First-principles data

| crystal | symmetry | experiment | method | formation enthalpy [eV atom⁻¹] |
|---|---|---|---|---|
| chalcopyrite CuInS2 | I-42d | formation enthalpy = -222 kJ/mol (give or take 0.034, from 902 to 1,110 K, by Knudsen-cell mass spectrometry) | r²SCAN | -0.6 |
| rock-salt HfN | Fm-3m | formation enthalpy = -369.3 kJ/mol, or -1.914 eV/atom (298 K) | BLYP | -1.6 |
| orthorhombic Cs2AgVS4 | Fddd | - | r2SCAN+D3 | -1.1 |
| tetragonal LaC2 | I4/mmm | formation enthalpy = -0.246 eV/atom (298 K) | PBE | -0.2 |